Computed values

Calculations on a (100)-oriented La₃Si₂C₂ surface (space group I4/mmm, no. 139) (9.5 Å slab) with hybrid DFT (HSE06) yield a theoretical VBM–CBM gap of 0.00 eV.

Calculations on a two-dimensional (2D) nanosheet of MoSeTe (space group P6₃mc, no. 186) (thickness 1 layer) with hybrid DFT (HSE06) yield a theoretical VBM–CBM gap of 1.78 eV.

Calculations on a (110)-oriented Y₃Te₂Se surface (space group I4/mmm, no. 139) (11.8 Å slab) with DFT (PBEsol) yield a theoretical VBM–CBM gap of 0.00 eV.

With DFT (r2SCAN), we obtain for La6InGe2 (space group P-62m) a theoretical VBM–CBM gap of 0.00 eV.

With DFT (r2SCAN), we obtain for Fe₆IrAl (space group C2/m, no. 12) a theoretical VBM–CBM gap of 0.00 eV.

Calculations on a (010)-oriented NaAuSe₂ surface (space group P2₁/c, no. 14) (12.5 Å slab) with vdW-DF-cx (remark: doubtful: the gap is so narrow that the bands may be crossed or inverted) yield a theoretical VBM–CBM gap of 0.09 eV.

Calculations on a (001)-oriented Ru₄Ir₄Ni surface (space group I4/mmm, no. 139) (7.5 Å slab) with DFT (PBEsol) yield a theoretical VBM–CBM gap of 0.00 eV.

With DFT-LDA, we obtain for a (110)-oriented Cr₄Al surface (space group I4/m, no. 87) (18.1 Å slab) a theoretical VBM–CBM gap of 0.00 eV.

With SCAN+rVV10, we obtain for 9R perovskite BaSiO₃ a theoretical VBM–CBM gap of 4.32 eV.

With HISS, we obtain for a (11-20)-oriented ordered LaAs₀.₅Sb₀.₅ surface (space group P6₃/mmc, no. 194) (6.6 Å slab) a theoretical VBM–CBM gap of 0.50 eV.

Calculations on a (0001)-oriented Fr₃As surface (space group P6₃/mmc, no. 194) (22.7 Å slab) with hybrid DFT (HSE06) yield a theoretical VBM–CBM gap of 0.00 eV.

Calculations on a (010)-oriented Ba₄AsSe₂ surface (space group Cmcm, no. 63) (15.1 Å slab) with DFT (r2SCAN) yield a theoretical VBM–CBM gap of 0.00 eV.

With DFT (PBEsol), we obtain for the (010) surface of RaAg2SnS4 (space group I222) (3.6 Å film) a theoretical VBM–CBM gap of 2.00 eV.

Calculations on TiRh₂Ge (space group I4/mmm, no. 139) with HSE12 yield a theoretical VBM–CBM gap of 0.00 eV.

With BLYP, we obtain for a (010)-oriented WSi₂C₃ surface (space group Imm2, no. 44) (9.6 Å slab) a theoretical VBM–CBM gap of 0.00 eV.

Calculations on the (010) surface of La2AlSi (space group Pmc21) (12.1 Å film) with r2SCAN+rVV10+SOC yield a theoretical VBM–CBM gap of 0.00 eV.

With DFT (PBEsol), we obtain for a (010)-oriented Cd₂HgTe₃ surface (space group Imm2, no. 44) (20.7 Å slab) a theoretical VBM–CBM gap of 0.61 eV.

With DFT (r2SCAN), we obtain for a (0001)-oriented C40 CrSi₂ surface (12.6 Å slab) a theoretical VBM–CBM gap of 0.00 eV. In the lab, bulk CrSi2 (C40, P6222) shows a band gap of 0.35 eV (thermal gap, resistivity and Hall effect).

Calculations on a (11-20)-oriented ZnAlSbTe surface (space group R3m, no. 160) (6.5 Å slab) with DFT (r2SCAN) yield a theoretical VBM–CBM gap of 0.84 eV.

Calculations on a (110)-oriented slab of Mg₄ZnGa (about 12 Å thick, with silicon in place of the outermost gallium) with DFT (PBEsol) yield a theoretical VBM–CBM gap of 0.00 eV.

With hybrid DFT (HSE06), we obtain for a (010)-oriented RbH₂OF surface (space group Pnma, no. 62) (6.2 Å slab) a theoretical VBM–CBM gap of 6.76 eV.

Calculations on a (100)-oriented ordered GaP₀.₆As₀.₄ surface (space group Imm2, no. 44) (3.9 Å slab) with LDA+SOC yield a theoretical VBM–CBM gap of 1.72 eV. As measured, bulk GaP0.6As0.4 (alloy, F-43m) has a band gap of 2.1 eV (300 K).

With DFT (PBEsol), we obtain for Sc3Hf3MnTe2 (space group P-62m) a theoretical VBM–CBM gap of 0.00 eV.

With hybrid DFT (HSE06), we obtain for a (100) film of TiNb2Ga2 (about 14 Å thick (on the ordered crystal's own axes)) a theoretical VBM–CBM gap of 0.00 eV.

With hybrid DFT (HSE06), we obtain for a (010) film of LuYO4 (about 7 Å thick (on the ordered crystal's own axes), with La for the outermost Lu) a theoretical VBM–CBM gap of 3.97 eV.

Calculations on a (100)-oriented Nb₄Pt surface (space group Fmmm, no. 69) (5.2 Å slab) with hybrid DFT (HSE06) yield a theoretical VBM–CBM gap of 0.00 eV.

With hybrid DFT (HSE06), we obtain for a (010)-oriented Pt₅PdGe₂Si surface (space group Amm2, no. 38) (17.1 Å slab) a theoretical VBM–CBM gap of 0.00 eV.

Calculations on Ta₅VMo₄ (space group P4/mmm, no. 123) with BEEF-vdW yield a theoretical VBM–CBM gap of 0.00 eV.

Calculations on ScInS₃ (space group Cmc2₁, no. 36) with r2SCAN+rVV10 yield a theoretical VBM–CBM gap of 2.12 eV.

With DFT (r2SCAN), we obtain for ordered MgTe₀.₅Se₀.₅ (space group P4/mmm, no. 123) a theoretical VBM–CBM gap of 1.28 eV.

With vdW-DF2, we obtain for In2Ga3As3Sb2 (space group Cm) a theoretical VBM–CBM gap of 0.00 eV.

Calculations on Cs₂GeBrCl₄I (space group I4mm, no. 107) with DFT (PBEsol) yield a theoretical VBM–CBM gap of 0.88 eV.